RhNiCuSi [F-43m] by PET-OMat-S (machine-learned potential) (remark: without LO-TO splitting) => top zone-centre optical mode 265 cm^-1
OsPdAs [F-43m] by optB88-vdW (remark: without LO-TO splitting) => top zone-centre optical mode 231 cm^-1
Ga2AlP2As [Imm2], +1% biaxial strain parallel to (010) by r²SCAN (remark: without LO-TO splitting) => top zone-centre optical mode 429 cm^-1
TiNiPt5 [P4/mmm] by r²SCAN (remark: without LO-TO splitting) => top zone-centre optical mode 267 cm^-1
KCuC2 [P4/mmm] by PBEsol (remark: without LO-TO splitting) => top zone-centre optical mode 1960 cm^-1; vs observed: KCuC2 (P42/mmc): highest zone-centre phonon = 1959 cm⁻¹ (powder, Raman)
hexagonal close-packed Ni by r²SCAN (remark: without LO-TO splitting) => top zone-centre optical mode 290 cm^-1
ZrNiSi [P4/nmm] by MACE-MPA-0 (machine-learned potential) (remark: without LO-TO splitting) => top zone-centre optical mode 348 cm^-1
NiCu4Sn [F-43m] by HSEsol (remark: without LO-TO splitting) => top zone-centre optical mode 364 cm^-1
MAX-phase Zr2InN, +0.75% biaxial strain parallel to (0001) by PBEsol (remark: without LO-TO splitting) => top zone-centre optical mode 519 cm^-1
K2AgOBr [P4/mmm] by PBEsol (remark: without LO-TO splitting) => top zone-centre optical mode 627 cm^-1
W3Si4 [I4/mmm], shear strain of +3.38% between the [110] and [001] directions by r²SCAN (remark: without LO-TO splitting) => top zone-centre optical mode 445 cm^-1
beta-MoSi2 [P6_222], -1.2% biaxial strain parallel to (10-10) by PBEsol (remark: without LO-TO splitting) => top zone-centre optical mode 436 cm^-1; vs observed: unstrained MoSi2 (I4/mmm): highest zone-centre phonon = 440 cm⁻¹ (Raman scattering)
Mo2C [P-3m1] by PBEsol (remark: without LO-TO splitting) => top zone-centre optical mode 624 cm^-1
Ba2As [I4/mmm] by PET-MAD-S 1.6 (machine-learned potential) (remark: without LO-TO splitting) => top zone-centre optical mode 137 cm^-1
Zr2N [P-3m1] by PBEsol (remark: without LO-TO splitting) => top zone-centre optical mode 509 cm^-1
MgY2Ir2 [Immm], at 1.5 GPa by PET-OMat-S (machine-learned potential) (remark: without LO-TO splitting) => top zone-centre optical mode 321 cm^-1